Calculated properties

Compound  Space group  Functional  Calculated band gap [eV]  experimental value
rhombohedral Rb2LaIBr4  R-3m  HSEsol  4.5  -
Ba2B5O9Cl  C2  G0W0 with spin-orbit coupling  7.9  Ba2B5O9Cl (Pnn2): optical gap 6.56 eV (powder, 300 K, UV-vis-NIR diffuse reflectance)
LiVF4  I41md  HSE06  3.3  -
monoclinic Rb2SiOSe2  C2/m  HSEsol  3.7  -
NbV2B2  P4/mbm  r2SCAN  0.0  -
trigonal rubidium hexafluorozirconate (Rb2ZrF6)  P-3m1  PBE0  10.0  -
orthorhombic K7Cu2F11  Amm2  r2SCAN  1.4  -
cubic CrMnOsAl  F-43m  r2SCAN  0.0  -